DFT results

compound; space group; theory; volume per atom [Å³/atom]; observed
Au2S; Pn-3m; r2SCANh; 24.5; volume = 21.09 Å³/atom (diffraction)
LiZnVO4; R3; r2SCAN+U; 13.0; -
CuAu-ordered InAlAs2; P-4m2, #115; r2SCAN+rVV10; 25.2; -
CuIn2S4; Fd-3m, #227; r²SCAN; 20.8; -
KNb3O6F3; C2, #5; GGA-PBEsol; 14.5; -
LaScO3; I4/mcm, #140; r²SCAN; 13.2; LaScO3 (Pnma): volume = 13.31 Å³/atom (diffraction)
AlTiO2(BO3); P21/c; r2SCAN+U; 9.3; -
BaAg2P4; Fddd; r2SCAN+rVV10; 21.6; -
CaGa2As2; R-3m; r2SCAN+rVV10; 22.6; -
Na6CuIn7Se14; R3; r²SCAN; 23.9; -
Rb2TiO3; Cmce, #64; r2SCAN+U; 20.0; -
Na3TeF; Pm-3m, #221; r²SCAN; 20.3; -
Ta3Al; Pm-3n; r²SCAN; 17.4; -
Ti2V2C3; Cmmm, #65; r²SCAN; 10.7; -
Zr5ReOs4; R-3m, #166; r²SCAN; 17.6; -
LuBiS3; Pnma, #62; r²SCAN; 24.2; -